[HSE06@PBE] Cd3HgZn2Te6 (#156), external pressure of 1.5 GPa: calculated minimum direct energy gap = 1.079 eV
[PET-OMat-S (machine-learned potential)] Er (Fm-3m) (remark: not the ground state): atomic volume = 30 A^3/atom; vs expt.: Er (P63/mmc): volume = 30.64 Å³/atom (diffraction)
[DFT (PBEsol)] α-copper indium diselenide: atomic volume = 24 A^3/atom; vs expt.: volume = 24.29 Å³/atom (diffraction)
[SCAN] Hf4Sn2CN (P-3m1) (remark: doubtful: it includes the strain energy of another functional's geometry): E_f = -1.0 eV atom⁻¹
[GFN1-xTB (tight binding)] SnGe (#186), uniaxial strain ε = +2.4% along [0001] (remark: without LO-TO splitting): highest optical phonon frequency at Γ = 232 cm-1
[WC] NbTiO4 (#119): highest spin moment of any atom = 0.365 Bohr magnetons
[rev-vdW-DF2] SnGeO4 (#65), uniaxial strain ε = +1.6% along [100] (remark: without LO-TO splitting): highest optical phonon frequency at Γ = 726 cm-1
[rVV10] TiAlI6 (#146) (remark: without LO-TO splitting): highest optical phonon frequency at Γ = 257 cm-1